Calculated properties

Crystal	Space group	Case	Functional	Remark	Result	experiment
GeSb$_2$SeTe$_3$	-	nanosheet	PBE0@PBE	doubtful	ionization potential 6.41 eV	-
ZnSiS3	Cc	(010) surface, 11.1 Å film	HSE06@PBE	-	theoretical band gap 2.79 eV	-
AlInSb$_2$	P3m1	neutral native In interstitial (In$_{\mathrm{i}}$), 36 atoms per supercell	DFT-PBEsol	-	theoretical widest gap near the Fermi level 0.438 eV; theoretical gap between filled and empty levels 0.000 eV	-
HfC	I4/mmm	S substituting for C, under +0.5% of biaxial strain in the (001) plane, 1 in 16	DFT-PBEsol	-	density of states within about 0.4 eV of the Fermi level 0.173 states/eV per atom	-
ZnMgSi$_2$N$_4$	Pc	-	B3LYP	doubtful: it includes the strain energy of another functional's geometry	energy of mixing from ZnSiN2 and MgSiN2 in the Pna21 structure -5.536 meV/atom	-
B2 cesium bromide	-	-	DFT-PBE	-	static dielectric constant 9.5	static permittivity 6.51 (298 K, at 1 MHz)
AlSb	F-43m	-	DFT-PBE	-	lattice constant a 6.232 Å; density 4.082 g/cm³; mean distance to the nearest neighbour 2.699 Å; mean distance from Al to its 4 nearest neighbours 2.699 Å	a = 6.136 Å (sphalerite, 298 K), density 4218 kg/m³ (298 K)
Si3C2Ge	I-4m2	(100) surface, 8.1 Å film	DFT-PBEsol	-	work function 4.51 eV	-
zinc indium selenide	I$\bar{4}$	-	DFT-PBEsol	-	theoretical widest gap near the Fermi level 0.908 eV; theoretical gap between filled and empty levels 0.908 eV	band gap 1.82 eV
gamma-indium monoselenide	-	nanosheet, 3-layer slab	r2SCAN+D4	-	electron effective mass 0.16 m_e	-
In$_2$AgNa$_3$	Fd$\bar{3}$m	neutral native In interstitial (In$_{\mathrm{i}}$), vs. pure elements, 24 atoms/cell	SevenNet-l3i5 (machine-learned potential)	-	formation energy 0.45 eV	-
Ge$_3$Sn (10$\bar{1}$0)	P$\bar{3}$m1	hydrogen-terminated film, 10.8 Å thick	DFT-PBE	-	theoretical smallest direct gap 0.299 eV	-
AlScN$_2$ (11$\bar{2}$0)	R3m	6.6 Å thick	BLYP	doubtful: it includes the strain energy of another functional's geometry	surface energy 1.24 J/m2	-
wurtzite lithium bromide	-	neutral vacancy on the Br sublattice (VBr), 36 atoms per supercell	DFT-r2SCAN	-	mean outward shift of the defect site's first shell of neighbours -0.156 Å; largest shift of a host atom 0.167 Å	-
W$_2$Ti	Cmmm	neutral vacancy on the Ti sublattice (VTi), 36 atoms per supercell	DFT-PBE	doubtful: the result may have an error that comes from the set-up or the analysis	mean outward shift of the defect site's first shell of neighbours -0.033 Å	-
Ru$_2$SrBaO$_6$	Amm2	-	DFT-r2SCAN	-	density of states within about 0.4 eV of the Fermi level 0.294 states/eV per atom; spin polarisation near the Fermi level -57.51 %; largest spin moment on one atom 1.097 μB	-
Ga$_6$Te$_2$Se$_3$S	-	nanosheet	DFT-PBEsol	doubtful: it includes the strain energy of another functional's geometry	formation energy -0.45 eV/atom	-
Si$_3$H	P$\bar{3}$m1	nanosheet, 1-layer-thick film	DFT (LDA)	-	cleavage energy 0.19 J/m2	-
Mg6ZnO7	R-3m	-	DFT-PBEsol	-	theoretical widest gap near the Fermi level 3.469 eV; theoretical gap between filled and empty levels 3.469 eV	-
TaNbV2O10	Pm	neutral V vacancy (4-fold site), 28-atom cell	DFT-PBE	-	largest spin moment on one atom 0.376 μB	-
TiMoCS	P-6m2	-	RPBE	-	density of states within about 0.4 eV of the Fermi level 0.496 states/eV per atom	-
copper tungsten sulfide	-	nanosheet	MS2	-	electron affinity 4.08 eV	-
Bi2O2Se	I4/mmm	(101) surface, 3.7 Å film	PBE+D3(BJ)	doubtful: it includes the strain energy of another functional's geometry	surface energy 0.71 J/m2	-
TiZrHf$_2$S$_8$	P2/m	neutral vacancy on the S sublattice (VS) (next to 2 Hf and 1 Zr), vs. pure elements, 24 atoms/cell	PBE+D3(BJ)	-	formation energy 3.94 eV	-
GaSe	-	neutral Ga-on-Se antisite in a sheet, 32-atom cell	DFT (LDA)	-	theoretical widest gap near the Fermi level 0.911 eV; theoretical gap between filled and empty levels 0.200 eV	-
BiSbSe$_2$Te	R3m	nanosheet, 2-layer slab	PET-OMat-S+D3(BJ) (machine-learned potential)	-	cleavage energy 0.38 J/m2	-
BiNbC2	R3m	sheet, 4 layers	r2SCAN+rVV10	doubtful	work function 5.86 eV	-
α-GeSe	Pnma	sheet, 2 layers	rev-vdW-DF2	-	electron affinity 3.73 eV	GeSe (Pnma): electron affinity 4.27 eV (ionisation energy less the band gap)
Ga$_2$InP$_3$	P3m1	Ga-site Sn (SnGa) (site 1 of 2), 1 in every 8 substituted	DFT-r2SCAN	-	lattice constant a 4.012 Å; lattice constant c 9.755 Å; mean distance from the doped site to its 4 nearest neighbours 2.551 Å; change in volume per atom 3.067 %	-
Zn$_5$CdO$_6$	P3m1	Zn-site Ni (NiZn) (site 1 of 5), 1 in every 15 substituted	DFT-r2SCAN	doubtful: the moment doesn't fit the electron count, so bands are partly filled on this k-mesh	net spin moment of the cell 2.32 μB; largest spin moment on one atom 1.681 μB	-
cubic gallium(III) arsenide	-	-	DFT-PBEsol	-	lattice constant a 5.663 Å	a = 5.65 Å (unstrained)
AlGaN$_2$	P3m1	-	PET-OMAD-S (machine-learned potential)	-	volume 10.9 Å³/atom	-